With PBEsol, we obtain for tetragonal NiCu₂Zn [P4/mmm, no. 123] an electronic density of states near the Fermi level (within about 0.2 eV) of 0.276 states/eV per atom, an average electron speed at the Fermi level of 6.653 10⁵ m/s, a polycrystalline shear modulus in the Voigt-Reuss-Hill approximation of 72.61 GPa, a VRH Young's modulus of 190.5 GPa, a second-order elastic constant C11 of 221.1 GPa and a second-order elastic constant C12 of 145.8 GPa. Calculations on fcc Cu with PBEsol yield a bulk modulus of 165 GPa. Measurements on it find a bulk modulus of 140 GPa (293 K, soft). With PBEsol, we obtain for cubic CdSe [Fm-3m, no. 225] a bulk modulus of 71 GPa. As measured, CdSe (Fm-3m) has a bulk modulus of 74 GPa (6-coordinate, high-pressure phase). With PBEsol, we obtain for AlB2-type MgB₂ a mean free path of electrons at 300 K of 19.69 nm. Calculations on tetragonal HfZrGeSi [P4/mmm, no. 123] with PBEsol yield a lowest zone-center optical phonon frequency (negative if imaginary) of 85.99 1/cm, an e-ph resistivity at 300 K (I ∥ ab) of 35.36 μΩ-cm, a c-axis ρe-ph at 300 K of 35.72 μΩ-cm, an e-ph coupling constant of 0.224 and a mean free path of electrons at 300 K of 11.65 nm. Calculations on B1 BaS with PBE+D3 yield a low-frequency dielectric constant of 14.7. Measurements on it find a static permittivity of 11.3. With LDA, we obtain for wurtzite ZnS [P63mc] (+1.5% biaxial strain in the (0001) plane) an E_strain of 4.050 meV/atom and a direction-averaged in-plane stress σip (positive for tension) of 2.455 GPa. Calculations on orthorhombic PtAl [Pnma, no. 62] with PBEsol yield an electronic density of states near the Fermi level (within about 0.2 eV) of 0.299 states/eV per atom, a polycrystalline shear modulus in the Voigt-Reuss-Hill approximation of 60.83 GPa, a VRH Young's modulus of 162.2 GPa, a Poisson's ratio from the Hill-averaged bulk and shear moduli of 0.333, a polycrystalline longitudinal sound velocity of 4.465 km s⁻¹ and a S-wave velocity of the polycrystalline material of 2.234 km s⁻¹. With PBEsol, we obtain for tetragonal TaNbC₂ [P4/nmm, no. 129] (2/2 superlattice) a bulk resistivity at room temperature of 17.8 μΩ-cm. Calculations on hexagonal AgAl [P6₃/mmc, no. 194] with PET-OMAD-S (machine-learned potential) yield an average volume per atom of 16.1 Å^3/atom. In the lab, AgAl (R-3m) shows a volume of 17.18 Å³/atom (diffraction). With PBEsol, we obtain for orthorhombic FeAs₂ [Pnnm, no. 58] (uniaxial strain ε = -1.5% along [100]) an average volume per atom of 14.6 Å^3/atom. Experimentally, unstrained FeAs2 (Pnnm) has a volume of 15.19 Å³/atom (diffraction). With PBEsol, we obtain for trigonal BeHgS₂ [P3m1, no. 156] (remark: without LO-TO splitting) a maximum zone-center phonon frequency (no LO-TO splitting) of 582 1/cm. Calculations on Al [Fm-3m] (+1.6% biaxial strain in the (111) plane, other dimensions held) with EAM (force field) yield an E_strain of 4.673 meV/atom and a direction-averaged in-plane stress σip (positive for tension) of 2.761 GPa. Calculations on tetragonal SnSi₃ [P-4m2, no. 115] with PET-OMat-S (machine-learned potential) yield an average volume per atom of 23.8 Å^3/atom. Calculations on orthorhombic BN [Fmm2, no. 42] (+0.5% (010) biaxial strain) with rev-vdW-DF2 yield an E_strain of 1.435 meV/atom and a direction-averaged in-plane stress σip (positive for tension) of 5.222 GPa. Calculations on rhombohedral CaTl [R-3m, no. 166] with optB88-vdW yield an electronic density of states near the Fermi level (within about 0.4 eV) of 0.511 states/eV per atom.